zinc-blende ZnS | B3LYP | elastic modulus C33 97.6 GPa | elastic modulus C44 47.8 GPa | elastic modulus C66 47.8 GPa [measured: C44 = 44.83 GPa (cubic, single crystal, 300 K, ultrasonic)]
KAg2SbS3 (P-1, no. 2) | vdW-DF3-opt2 | cell length a 6.709 angstrom | unit-cell edge length b 9.397 angstrom | length of lattice vector c 10.772 angstrom | unit-cell parameter α 90.17 ° | interaxial angle β 93.38 ° | unit-cell parameter γ 91.02 °
zinc-blende AlN | PBE0 | zone-center transverse-optic mode frequency ω_TO 664 cm⁻¹ [measured: zone-centre TO phonon = 655 cm⁻¹ (zincblende)]
cubic CrN | HSEsol | spin magnetic moment of Cr 2.39 μ_B [measured: ordered moment = 2.4 μB (for Cr, in the orthorhombic phase below the Néel point, by neutron diffraction)]
AlVTe2O8 (P21/c, no. 14) | vdW-DF2 | cell length a 8.281 angstrom | unit-cell edge length b 4.914 angstrom | length of lattice vector c 18.107 angstrom | interaxial angle β 112.92 ° [measured: a = 7.935 Å (298 K, X-ray diffraction, on the paper's own axes)]
Pd2ZrGa (Fm-3m, no. 225) | r²SCAN+D3 | formation energy -0.8 eV/atom
Ag2MoO4 (Fd-3m) | r²SCAN+rVV10 | frequency of the highest optical mode at Γ with LO–TO splitting 867 cm⁻¹
Yb2Ni12P7 (P-6, no. 174) | revPBE | formation energy -0.7 eV/atom
alpha-Bi2Se3 | vdW-DF2 | formation energy -0.4 eV/atom [measured: formation enthalpy = -33.45 kcal/mol, or -0.2901 eV/atom (298 K, thermochemical measurement)]
6H-Ba3ZnSb2O9 | r²SCANh | high-frequency dielectric constant 3.77
corundum-type Rh2O3 | r²SCANh | theoretical band gap 2.0 eV [measured: band gap = 1.4 eV (I)]
WAl4 (Cm, no. 8) | vdW-DF2 | cell length a 5.349 angstrom | unit-cell edge length b 18.118 angstrom | length of lattice vector c 5.321 angstrom | interaxial angle β 100.31 °
tetragonal BiOI (P4/nmm, no. 129), after r2SCAN+rVV10 structural relaxation | G0W0 and the Wannier-Mott model, for the lowest exciton, which may be dark or indirect (remark: estimated for the indirect exciton, with the direct one at 2.96 eV, and with the binding by the Wannier–Mott model) | theoretical optical bandgap (E_g^opt) 2.69 eV [measured: band gap = 1.86 eV]
pyrite-type RhSe2 (Pa-3, no. 205) | PBE0 | net magnetization 0.3 Bohr magnetons per atom
tetragonal ZnF2 | MACE-MPA-0 (a learned potential that was trained on PBE), at its own relaxed structure and not DFT's | formation energy -2.3 eV/atom [measured: formation enthalpy = -764.4 kJ/mol (298 K, fluorine bomb calorimetry)]
Pd2In3 (P-3m1, no. 164) | revPBE+D3 | volume per atom 20 Å³ per atom
inverse spinel NiFe2O4 (Imma, no. 74) | r²SCAN+D3 (remark: D3 may have made this false; with HSE06's ε∞) | frequency of the highest optical mode at Γ with LO–TO splitting 711 cm⁻¹
Ti3AlC2 (P63/mmc) | B3LYP (remark: the same as without the splitting, since it is a metal in B3LYP) | frequency of the highest optical mode at Γ with LO–TO splitting 667 cm⁻¹
MgCr2O4 (Cmcm, no. 63) | r²SCAN+D4 | theoretical band gap 2.1 eV [measured: MgCr2O4 (Fd-3m): band gap = 3.47 eV (nanostructure, UV-vis absorbance)]
Si2ON2 (Cmc21, no. 36) | r2SCAN meta-GGA | cell length a 8.882 angstrom | unit-cell edge length b 5.499 angstrom | length of lattice vector c 4.854 angstrom [measured: a = 8.872, b = 5.492, c = 4.849 Å (diffraction, on the paper's own axes)]
α-La2S3 | r2SCAN meta-GGA | cohesion energy 5.86 eV/atom [measured: La2S3 (phase not stated): cohesive energy = 6.04 eV per atom (heats of formation)]
delafossite CuCrO2 | SCAN | cell length a 2.956 angstrom | length of lattice vector c 17.089 angstrom [measured: a = 2.97, c = 17.09 Å (3-layer polytype, powder)]
Heusler Ru2MnGe | BEEF-vdW | formation energy -0.3 eV/atom
romarchite (SnO) | B3LYP (remark: it relaxed far from the starting structure) | volume per atom 25 Å³ per atom [measured: volume = 18.13 Å³/atom (296 K, diffraction)]
PbBiO2Cl (Cmcm, no. 63) | optB86b-vdW | formation energy -1.4 eV/atom
α-Na2B4O7 (P-1) | r²SCAN+D3 | formation energy -2.5 eV/atom [measured: formation enthalpy = -3291 kJ/mol (triclinic, 298 K)]
hexagonal CrH (P63/mmc) | MS2 (remark: in its own antiferromagnetic order) | net magnetization 0.0 Bohr magnetons per atom
BiTaO4 (Pnna) | r2SCAN meta-GGA | cell length a 5.660 angstrom | unit-cell edge length b 11.800 angstrom | length of lattice vector c 4.984 angstrom [measured: a = 5.638, b = 11.773, c = 4.961 Å (diffraction, on the paper's own axes)]
CdMoTeO6 (P-421m, no. 113) | HSE06, corrected for spin-orbit coupling | theoretical band gap 4.5 eV [measured: band gap = 3.59 eV (tetragonal)]
LaOs2 (P63/mmc, no. 194) | PET-OMATPES (a learned potential that was trained on r²SCAN), at its own relaxed structure and not DFT's | formation energy -0.1 eV/atom
LiCrGe2O6 (P21/c) | r2SCAN meta-GGA | B_0 107 GPa
AlB2-type ScB2 | rev-vdW-DF2 | volume per atom 10 Å³ per atom [measured: volume = 10.08 Å³/atom (diffraction)]